formula & space group & case & theory & remark & result & expt. \\
\hline
PbSn$_3$O$_4$ & Pmm2 & - & HSE06@PBE & - & computed electronic band gap 0.72 eV & - \\
dithallium oxide & R$\bar{3}$m & 2D sheet, 2 layers thick & optB86b-vdW & - & CBM depth below vacuum 3.90 eV & - \\
Cd5S4Se & Imm2 & (100) surface, 8.3 Å film & r²SCAN & - & average nearest-neighbour interatomic distance 2.503 angstrom; slab thickness between the outermost nuclei 6.990 angstrom; shortest interatomic contact 2.472 angstrom & - \\
tungsten(IV) sulfide & P6$_3$/mmc & - & LDA & - & effective mass of electrons 0.48 m₀ & - \\
ilmenite cadmium metastannate(11$\bar{2}$0) & - & 11.0 Å thick & AM05 & - & CBM depth below vacuum 5.62 eV & - \\
In$_3$GaN$_4$(11$\bar{2}$0) & R3m & 3.4 Å thick & PET-OMAD-S (machine-learned potential) & - & E$_{surf}$ 1.18 J/m² & - \\
SiGeO$_4$ & F$\bar{4}$3m & - & HSE06@PBE & - & computed electronic band gap 6.23 eV & - \\
Ta$_2$W(100) & Fmmm & 9.7 Å thick & PBEsol & - & work function Φ 4.04 eV & - \\
In$_3$Ga$_3$S$_2$Se$_4$ & Cm & 2D sheet, 2 layers thick & PBE+D3(BJ) & - & cleavage energy 0.31 J/m² & - \\
NbMoCo$_6$ & P$\bar{6}$m2 & platinum substitutional on cobalt (Pt$_\text{Co}$) (site 2 of 2), 1/18 substitution & r²SCAN & - & a-axis lattice constant 5.123 angstrom; c 4.157 angstrom; avg. dopant–NN distance (12 neighbors) 2.601 angstrom & - \\
VW3Ge2Si6 & C2/m & - & PBEsol & - & a-axis lattice constant 7.903 angstrom; b 4.542 angstrom; c 9.068 angstrom; crystallographic density D$_x$ 9.347 g/cm^3; average nearest-neighbour interatomic distance 2.586 angstrom; lattice angle β of the conventional cell 90.09 degrees & - \\
NiCu$_2$Al$_4$(11$\bar{2}$0) & R3m & 6.9 Å thick & r2SCAN+rVV10 & - & work function Φ 4.27 eV & - \\
CsCl-type MgPd(110) & - & 4.5 Å thick & EAM (force field) & - & E$_{surf}$ 0.53 J/m² & - \\
Nb$_3$W & Fm$\bar{3}$m & indium substitutional on tungsten (In$_\text{W}$), 1/8 substitution & PBE & - & a-axis lattice constant 6.559 angstrom; avg. dopant–NN distance (8 neighbors) 2.902 angstrom; change in cell volume per atom 0.881 % & - \\
WMo$_2$Te$_6$ & P3m1 & iron substitutional on molybdenum (Fe$_\text{Mo}$) (site 2 of 2), 1/8 substitution & PBE & - & total magnetic moment per cell 2 Bohr magnetons; maximum site-projected spin moment 2.201 Bohr magnetons & - \\
YSi$_2$TaO$_8$ & I$\bar{4}$ & neutral silicon vacancy (V$_\text{Si}$) (site 1 of 2), periodic cell with 24 atoms & WC & - & computed largest eigenvalue gap in the neighborhood of the Fermi level 2.572 eV; computed highest occupied to lowest unoccupied eigenvalue gap 0.112 eV & - \\
CoNiSnSi(110) & P4mm & 6.8 Å thick & PBE & - & N(E) within ~0.2 eV of E$_F$ 0.769 states/eV per atom & - \\
rutile germanium(IV) oxide(100) & - & 11.1 Å thick & HSE06@PBE & - & computed electronic band gap 3.82 eV & bulk GeO2 (rutile, P42/mnm): band gap = 4.6 eV (single crystal, spectroscopic ellipsometry) \\
quaternary Heusler VFeCoAl & F-43m & (110) surface, 8.0 Å film & PBEsol & - & work function Φ 4.77 eV & - \\
AlGaSeS & - & 2D sheet & r²SCAN & - & frequency of the highest optical mode at Γ in the computed cell 441.9 cm-1; mixing energy relative to isostructural Ga$_2$SeS and Al$_2$SeS sheets -34.71 meV atom⁻¹ & - \\
gold sesquioxide(010) & Fdd2 & 12.8 Å thick & HSE06@PBE & doubtful: the step to a band edge, which was taken from another method's bands, may not hold here & ionisation energy 7.43 eV & - \\
CaCdSi$_2$O$_6$ & C2/c & - & LDA & - & direction-averaged hole mass m$_h$ (harmonic mean) 2.276 m₀ & - \\
TiTaAl6 & Cmmm & neutral Ti-on-Ta antisite, 32-atom cell & rSCAN & - & N(E) within ~0.4 eV of E$_F$ 0.330 states/eV per atom & - \\
MgMn$_6$AlGa$_2$As$_3$ & P$\bar{6}$m2 & - & PBE & - & E$_f$ -0.19 eV/atom & - \\